Computed values

revPBE+D3(BJ) predicts that alpha-NaOH (Cmcm) (-1.5% uniaxial strain along [100]) (remark: doubtful) has a hole effective mass (harmonic mean over directions) of 2.354 m_0.
PBE0 gives wurtzite LiCl (+1.6% strain along [0001], no Poisson relaxation) a calculated minimum vertical band gap of 8.011 eV. When unstrained LiCl (Fm-3m) is measured, the band gap is 9.4 eV.
PBE+U gives orthorhombic NaLuMn2O6 (sodium lutetium manganese oxide) (Pmn21, #31) a largest atomic spin magnetic moment of 3.150 μB.
PET-OMAD-S (machine-learned potential) gives cubic Pb2Nb2O7 (lead niobium oxide) (Fd-3m, #227) (-1.6% isotropic strain within the (001) plane) a V/N of 13.7 Å^3/atom.
r2SCAN predicts that rhombohedral InAlO3 (indium aluminum oxide) (R32, #155) (+2.25% strain along [0001], no Poisson relaxation) (remark: doubtful) has a hole effective mass (harmonic mean over directions) of 1.763 m_0.
r2SCAN predicts that TaNb4N5 (Amm2) (+0.8% biaxial strain in the (001) plane) has a mean density of states in a window of roughly ±0.2 eV centred on E_F of 0.065 states/eV per atom, a strain energy E_s of 3.200 meV/atom and a direction-averaged in-plane stress σ_ip (positive for tension) of 5.903 GPa.
PBEsol gives tetragonal Fe-Co-Pt-Ni compound Fe7CoPtNi5 (P4mm, #99) a calculated density of 9.918 g/cm3, an average distance from each atom to its closest neighbor of 2.479 Å, an a-axis lattice constant of 2.534 Å, a unit-cell edge length c of 24.48 Å and a Pt-site bond length averaged over the 12 nearest neighbours of 2.618 Å.
r2SCAN gives orthorhombic BaSnTi2O6 (barium tin titanium oxide) (Amm2, #38) a calculated density of 5.765 g/cm3, an average distance from each atom to its closest neighbor of 1.989 Å, an a-axis lattice constant of 7.817 Å, a lattice parameter b of 5.671 Å, a unit-cell edge length c of 5.819 Å and a Sn-site bond length averaged over the 12 nearest neighbours of 2.840 Å.
PET-OMat-S (machine-learned potential) predicts that orthorhombic RuPtS4 (ruthenium platinum sulfide) (Cmmm, #65) (at 3 gigapascals) has a V/N of 17.8 Å^3/atom.
MEAM (force field) gives cubic Co-Al compound CoAl3 (Pm-3m, #221) (+3% strain along [111], no Poisson relaxation) a wavenumber of the lowest-lying optical phonon at the Brillouin zone centre (negative if imaginary) of 162.6 cm-1.
PBEsol gives Zn4GeSiO8 (I-4) (remark: doubtful) a hole effective mass (harmonic mean over directions) of 2.873 m_0.
rev-vdW-DF2 gives tetragonal CuSnO2 (copper tin oxide) (P4mm, #99) (-1% isotropic strain within the (001) plane) a relative change in the (001) interplanar spacing of 1.776 %.
LDA predicts that tetragonal Ag2Cu2PCl (P4mm, #99) has an a-axis lattice constant of 4.037 Å, a unit-cell edge length c of 5.801 Å, a calculated density of 7.188 g/cm3 and an average distance from each atom to its closest neighbor of 2.400 Å.
PBEsol predicts that trigonal ordered Si0.5Sn0.5 (P3m1, #156) has a Hill-averaged shear modulus G_H of 38.13 GPa, a Hill-averaged Young's modulus of 94.81 GPa, an elastic stiffness coefficient c11 of 119.1 GPa, an elastic stiffness coefficient c12 of 36.90 GPa and an elastic stiffness coefficient c13 of 29.03 GPa.
PBEsol predicts that fluorite CaF2 has a static dielectric constant of 8.0. Experiment gives it a static permittivity of 6.8 (fluorite).
r2SCAN predicts that Na3SbS4 (I-43m) has an a-axis lattice constant of 7.165 Å, a calculated density of 2.880 g/cm3 and an average distance from each atom to its closest neighbor of 2.569 Å. Experimentally, it has a = 7.191 Å (cubic).